{"compound": "Ni₄Co₃Cr", "space_group": "I4/mmm, No. 139", "method": "r2SCAN", "volume per atom [Å3/atom]": 10.8}
{"compound": "Pt₆NiV", "space_group": "P4/mmm, No. 123", "method": "r2SCAN", "volume per atom [Å3/atom]": 14.5}
{"compound": "C15H14N4O5", "space_group": "P-1", "method": "r²SCAN+rVV10", "volume per atom [Å3/atom]": 9.2}
{"compound": "InNaTe₂", "space_group": "I4/mcm, No. 140", "experiment": "volume = 31.53 Å³/atom (diffraction)", "method": "r²SCAN+rVV10", "volume per atom [Å3/atom]": 30.8}
{"compound": "ZrSc₂Cs₂Se₆", "space_group": "C2/m, No. 12", "method": "r²SCAN+rVV10", "volume per atom [Å3/atom]": 30.5}
{"compound": "CrWSi₄", "space_group": "P4/mmm, No. 123", "method": "r2SCAN", "volume per atom [Å3/atom]": 12.6}
{"compound": "IrLa₄NSe₂", "space_group": "P2/m, No. 10", "method": "r²SCAN+rVV10", "volume per atom [Å3/atom]": 25.5}
{"compound": "BaHgSbF", "space_group": "P4/nmm", "method": "r²SCAN+rVV10", "volume per atom [Å3/atom]": 25.3}
{"compound": "Cu₂NiCa", "space_group": "R3m, No. 160", "method": "r2SCAN", "volume per atom [Å3/atom]": 17.4}
{"compound": "antiperovskite TlY₃C", "method": "r2SCAN", "volume per atom [Å3/atom]": 23.7}
{"compound": "ZrSr₂Se₄", "space_group": "Pbam, No. 55", "method": "r²SCAN+rVV10", "volume per atom [Å3/atom]": 28.1}
{"compound": "ThCe₂Na₃Se₆", "space_group": "C2/m, No. 12", "method": "r²SCAN+rVV10", "volume per atom [Å3/atom]": 27.1}
{"compound": "IrPdSe₄", "space_group": "P2/m, No. 10", "method": "r²SCAN+rVV10", "volume per atom [Å3/atom]": 19.9}
{"compound": "WTlH₂Cl₈", "space_group": "P1̄, No. 2", "method": "r²SCAN+U+rVV10", "volume per atom [Å3/atom]": 23.0}
{"compound": "Co₂₀Ta₃B₆", "space_group": "Fm3̄m, No. 225", "method": "r2SCAN", "volume per atom [Å3/atom]": 10.0}
{"compound": "ZrPa₂Sr₃N₆", "space_group": "C2/m, No. 12", "method": "r2SCAN", "volume per atom [Å3/atom]": 16.0}
{"compound": "In₆Rh", "space_group": "P4/mmm, No. 123", "method": "r2SCAN", "volume per atom [Å3/atom]": 24.0}
{"compound": "Ga₅Fe", "space_group": "I4/mcm, No. 140", "method": "r2SCAN", "volume per atom [Å3/atom]": 16.0}
{"compound": "RhTaGe", "space_group": "P6̄m2, No. 187", "method": "r2SCAN", "volume per atom [Å3/atom]": 15.2}
{"compound": "Pu₂K₃O₅F₂", "space_group": "P1̄, No. 2", "method": "r²SCAN+U", "volume per atom [Å3/atom]": 17.2}
{"compound": "Zr2MnPd9", "space_group": "P4/mmm", "method": "r2SCAN", "volume per atom [Å3/atom]": 15.7}
{"compound": "MnRb₂Br₃Cl", "space_group": "Ama2, No. 40", "method": "r²SCAN+U+rVV10", "volume per atom [Å3/atom]": 34.5}
{"compound": "Sn₂MnTa₆", "space_group": "P6̄2m, No. 189", "method": "r2SCAN", "volume per atom [Å3/atom]": 18.0}
{"compound": "La3Pd4Si2", "space_group": "C2/m", "method": "r2SCAN", "volume per atom [Å3/atom]": 22.5}
{"compound": "TiSiTe", "space_group": "P4/nmm, No. 129", "method": "r²SCAN+rVV10", "volume per atom [Å3/atom]": 20.1}
{"compound": "C12H14Cl2N2OS", "space_group": "P-1", "method": "r²SCAN+rVV10", "volume per atom [Å3/atom]": 10.5}
{"compound": "Cu₂GdCeO₂Se₂", "space_group": "P4mm, No. 99", "method": "r2SCAN", "volume per atom [Å3/atom]": 17.2}
{"compound": "Pt2Bi", "space_group": "C2/m", "method": "r2SCAN", "volume per atom [Å3/atom]": 21.0}
{"compound": "InKGe", "space_group": "P4/nmm, No. 129", "method": "r2SCAN", "volume per atom [Å3/atom]": 29.2}
{"compound": "Ti4MoCo5", "space_group": "P4/mmm", "method": "r2SCAN", "volume per atom [Å3/atom]": 13.4}
{"compound": "NiMo₂P", "space_group": "C2/m, No. 12", "method": "r2SCAN", "volume per atom [Å3/atom]": 13.0}
{"compound": "MnPbLi₃O₆", "space_group": "P1, No. 1", "method": "r2SCAN", "volume per atom [Å3/atom]": 10.5}